Within strained cells' stresses (r2SCAN+rVV10), Ca3CdO4 (Cmmm) is found to have a longitudinal elastic constant supplied to AMSET of 225 GPa. Within r2SCAN+rVV10, Ca2CdSeS2 (Cmcm) is found to have a formation enthalpy of -1.7 eV per atom. TiNb2C3 (C2/m) was studied in r2SCAN meta-GGA, where its total magnetic moment per atom equals 0.0 Bohr magnetons per atom. Within r2SCAN+rVV10, quasi-harmonic to first order, CdInAsS (R3m) is found to have a linear thermal expansivity α averaged from 300 K to 1000 K using the r2SCAN meta-GGA of 5.4 ppm/K, a constant-volume thermal pressure coefficient at 300 K from the r2SCAN functional of 0.88 MPa/K, a r2SCAN-calculated mean Grüneisen constant at 300 K of 0.61, an average linear CTE at 300 K (r2SCAN) of 4.9 ppm/K, a r2SCAN a-axis CTE at 300 K of 5.2 ppm/K and a linear thermal expansion coefficient along the b axis at 300 K (r2SCAN) of 5.2 ppm/K. KHoO2 (R-3m) (gap: own, wavelength: 589, thickness: 500) was studied in r2SCAN meta-GGA (remark: 4f levels left out), where its calculated optical absorption edge minus bandgap equals 0.23 eV, its calculated EP at the smallest direct gap equals 2.43 eV, its index of refraction n for 589 nm light equals 1.84 and its double refraction for 589 nm light equals 0.077. Mg4Se3S (R3m) was studied in r2SCAN+rVV10, where its formation enthalpy equals -1.5 eV per atom. zinc nitride (Ia-3) was studied in HSE06 hybrid DFT, where its atomic volume equals 12 Å^3/atom. Within HSE06+D3, GeAs2S4 (R-3m) is found to have a formation enthalpy of -0.1 eV per atom. calcium sulfate (P6_222) was studied in r2SCAN meta-GGA, where its atomic volume equals 15 Å^3/atom. In experiments on it, the volume is 14.72 Å³/atom (diffraction). Within r2SCAN meta-GGA, calcio-olivine (dicalcium silicate) is found to have a static dielectric constant of 8. Co2Si3 (P-4c2) was studied in r2SCAN meta-GGA, where its total magnetic moment per atom equals 0.2 Bohr magnetons per atom. ScHf2Sb (P4_2/mmc) was studied in phonons alone in r2SCAN, at 300 K, where its electron λ_mfp (300 K, r2SCAN) equals 2.0 nm. Zr9Mo4O3 (P6_3/mmc) was studied in HSE06 hybrid DFT, where its formation enthalpy equals -1.1 eV per atom. Within r2SCAN+U, CaLaFeSbO6 (P2_1) is found to have a bulk elastic modulus of 148 GPa. Cd4Ta2O9 (P-3c1) was studied in r2SCAN meta-GGA, where its lattice contribution to the thermal conductivity along a at 300 K (Boltzmann transport, r2SCAN functional) equals 3.61 W m⁻¹ K⁻¹, its b-axis lattice thermal conductivity at 300 K from the Boltzmann transport equation with r2SCAN equals 3.61 W m⁻¹ K⁻¹, its lattice thermal conductivity along [001] at 300 K obtained by solving the BTE with r2SCAN force constants equals 3.65 W m⁻¹ K⁻¹, its Λ50 at 300 K (phonon BTE, r2SCAN) equals 35.7 nm, its κL (avg., isotopically pure, 300 K, r2SCAN-BTE) equals 3.68 W m⁻¹ K⁻¹ and its four-phonon (4ph) share of scattering among the phonons responsible for heat transport at 300 K from the Peierls–Boltzmann equation in r2SCAN equals 9.1 %. Within r2SCAN meta-GGA, HfCuSiAs (P4/nmm) is found to have a rigidity modulus of 81 GPa and an elastic modulus (E) of 203 GPa. Cu2ZnGeTeS3 (P1) (temperature: 300) was studied in DFT (PBEsol), where its maximum directional κ_lat at T = 300 K from the phonon BTE with PBEsol force constants equals 7.63 W m⁻¹ K⁻¹, its average κL at 300 K without isotope scattering (PBEsol, phonon BTE) equals 7.40 W m⁻¹ K⁻¹, its PBEsol-BTE ratio of four-phonon to total scattering for heat-transporting modes at T = 300 K equals 14.2 %, its MFP above which phonons contribute half of κL at 300 K from the Boltzmann transport equation with PBEsol equals 147.9 nm, its κL along a at 300 K (PBEsol, phonon BTE) equals 7.18 W m⁻¹ K⁻¹ and its lattice thermal conductivity along the b axis at 300 K from the Boltzmann transport equation with PBEsol equals 7.49 W m⁻¹ K⁻¹. Within r2SCAN+rVV10, Zr7N8 (C2/m) is found to have a density of 6.61 g/cm³, a formation energy with respect to competing phases of 1 meV per atom, an E_coh of 7.31 eV per atom and a DOS at EF of 0.20 per eV per atom. brownmillerite Sr2In2O5 was studied in r2SCAN meta-GGA, where its ε∞ equals 3.86, its lowest optical phonon frequency at Γ equals 77 cm^-1, its highest phonon frequency at Γ with the non-analytical term correction equals 687 cm^-1 and its average frequency of the IR-active modes equals 194 cm^-1. Nd2Mo3O12 (C2/c) was studied in HSE06 hybrid DFT (remark: 4f levels left out), where its calculated lowest direct bandgap equals 5.13 eV. AgBC4N4 (P-43m) was studied in r2SCAN meta-GGA, where its atomic volume equals 19 Å^3/atom. Mg3HgS4 (Pmn2_1) (temperature: 300, mass of: Hg, mass: 112.4) was studied in Boltzmann equation in r2SCAN, with Hg's mass set to 112.4, where its κl,avg (300 K, BTE, r2SCAN, mass of one element modified) equals 4.42 W m⁻¹ K⁻¹, its largest eigenvalue of κ_lat (r2SCAN, phonon BTE, T = 300 K, one element's mass altered) equals 4.77 W m⁻¹ K⁻¹, its smallest principal component of the lattice thermal conductivity tensor at 300 K from the Boltzmann transport equation with r²SCAN and a modified mass for one element equals 3.79 W m⁻¹ K⁻¹, its ratio of maximum to minimum directional lattice thermal conductivity at 300 K from the Boltzmann transport equation with r2SCAN and an altered atomic mass for one element equals 1.26, its orientationally averaged lattice thermal conductivity κl at 300 K with monoisotopic elements and mass substitution on one species (Peierls–Boltzmann equation, r2SCAN) equals 4.51 W m⁻¹ K⁻¹ and its mean fractional linewidth ⟨Γ/ω⟩ at T = 300 K from the phonon BTE (r2SCAN, one element assigned a different mass) equals 1.77 %. La(CN2)F (Cmcm) was studied in strained cells' levels (r2SCAN, without spin-orbit coupling), where its electron DP constant equals 1.6 eV. Cu2ZnSiSe2S2 (Pc) (temperature: 600, bands: hse06, carriers: holes, doping: 19) was studied in AMSET without the carriers' screening of phonons (r2SCAN's bands fitted to HSE06's, with spin-orbit coupling), where its AMSET hole drift mobility at T = 600 K equals 12 cm² V⁻¹ s⁻¹, its second-best-axis μp at 600 K computed with AMSET equals 11 cm² V⁻¹ s⁻¹, its relative contribution of polar optical phonons to hole scattering in the pure crystal at 600 K equals 97 %, its inverse hole lifetime due to polar phonons in the impurity-free crystal at 600 K equals 122.0 per ps, its hole mobility at p = 10¹⁹ cm⁻³ and 600 K (AMSET) equals 9 cm² V⁻¹ s⁻¹ and its electrical conductivity σ computed with AMSET for 10¹⁹ cm⁻³ hole doping at 600 K equals 15 S/cm.